DFT results

We ran DFT-PBE on monoclinic Sc2Hf5O13 (C2/m) and found that its calculated VBM–CBM gap is 3.8 eV. We ran r2SCAN0 on theta-Al2O3 and found that its calculated VBM–CBM gap is 8.1 eV. Measurements on Al2O3 (C2/m) find a band gap of 7.4 eV (θ). We ran DFT-HSE06 on orthorhombic TlCdHfF7 (Cmcm) and found that its calculated VBM–CBM gap is 6.4 eV. When hexagonal SrFeSn2O6 (P6_3/mcm) is calculated with r2SCAN+U, the calculated VBM–CBM gap is 1.8 eV. We ran DFT-r2SCAN on orthorhombic Y4Rh4Si7 (Cmme) and found that its calculated VBM–CBM gap is 0.0 eV. We ran DD-r2SCANH with spin-orbit coupling on trigonal BaAlGeH (P3m1) and found that its calculated VBM–CBM gap is 1.3 eV. We ran DFT-PBE on cubic Pt2P (Fm-3m) and found that its calculated VBM–CBM gap is 0.0 eV. When tetragonal UPt2Au2 (I4/mmm) is calculated with DFT-r2SCAN, the calculated VBM–CBM gap is 0.0 eV. When tetragonal NpCoGa5 (P4/mmm) is calculated with DFT-PBEsol, the calculated VBM–CBM gap is 0.0 eV. We ran r2SCANh on calcite-type CdCO3 and found that its calculated VBM–CBM gap is 4.5 eV. We ran DFT-HSE06 on orthorhombic PbSc2O4 (Pmmn) and found that its calculated VBM–CBM gap is 2.4 eV. We ran DFT-HSE06 on rhombohedral Ac3SbO3F3 (R3m) and found that its calculated VBM–CBM gap is 2.2 eV. When YRhAs (P-62m) is calculated with DFT-PBE, the calculated VBM–CBM gap is 0.0 eV. When Mn4OSe3 (R3m) is calculated with DFT-HSE06, the calculated VBM–CBM gap is 2.1 eV. When hexagonal Zr4C3S (P6_3/mmc) is calculated with DFT-PBE, the calculated VBM–CBM gap is 0.0 eV. We ran r2SCAN+rVV10 on hexagonal CsVBr3 (P6_3/mmc) and found that its calculated VBM–CBM gap is 2.4 eV. We ran r2SCAN+U+rVV10 on trigonal CsMnTiBr6 (P312) and found that its calculated VBM–CBM gap is 1.7 eV. We ran r2SCAN+rVV10 on tetragonal GeTe2 (P4_2/nmc) and found that its calculated VBM–CBM gap is 0.0 eV. In the lab, GeTe2 (amorphous) shows an optical gap of 0.85 eV (film, as-deposited by vacuum evaporation, Tauc plot). We ran DD-RSH-CAM with spin-orbit coupling on trigonal KBaBiCl6 (P-31c) and found that its calculated VBM–CBM gap is 5.5 eV. We ran DFT-HSE06 on Cu2SnBr6 (R-3) and found that its calculated VBM–CBM gap is 1.1 eV. When FeSbO4 (Cm) is calculated with DFT-r2SCAN, the calculated VBM–CBM gap is 1.1 eV. We ran DFT-r2SCAN on orthorhombic CeCoSi (Pnma) and found that its calculated VBM–CBM gap is 0.0 eV. Measurements on CeCoSi (P4/nmm) find a band gap of 0 eV (a metal, no gap). We ran DFT-HSE06 on orthorhombic CaHfF6 (Cmcm) and found that its calculated VBM–CBM gap is 9.4 eV. When monoclinic RbAlSb2 (Cm) is calculated with DFT-HSE06, the calculated VBM–CBM gap is 1.6 eV. We ran DFT-r2SCAN on Cs2Np2O7 (C2/m) and found that its calculated VBM–CBM gap is 1.1 eV. When CsCl-type IrAl is calculated with DFT-PBE, the calculated VBM–CBM gap is 0.0 eV. When KY2NiO5 (Immm) is calculated with r2SCAN+U, the calculated VBM–CBM gap is 0.0 eV. We ran DFT-r2SCAN on tetragonal BaZnAsH (P4/nmm) and found that its calculated VBM–CBM gap is 0.6 eV. When cubic CaTe (Pm-3m) is calculated with DFT-HSE06, the calculated VBM–CBM gap is 0.4 eV. Experiment gives CaTe (Fm-3m) an optical gap of 4.1 eV. We ran DFT-r2SCAN on monoclinic LaThPS3 (Pc) and found that its calculated VBM–CBM gap is 0.1 eV. We ran DFT-r2SCAN on rhombohedral FeHfN2 (R-3m) and found that its calculated VBM–CBM gap is 0.0 eV. We ran DFT-r2SCAN on CoMnS2 (P-3m1) and found that its calculated VBM–CBM gap is 0.1 eV.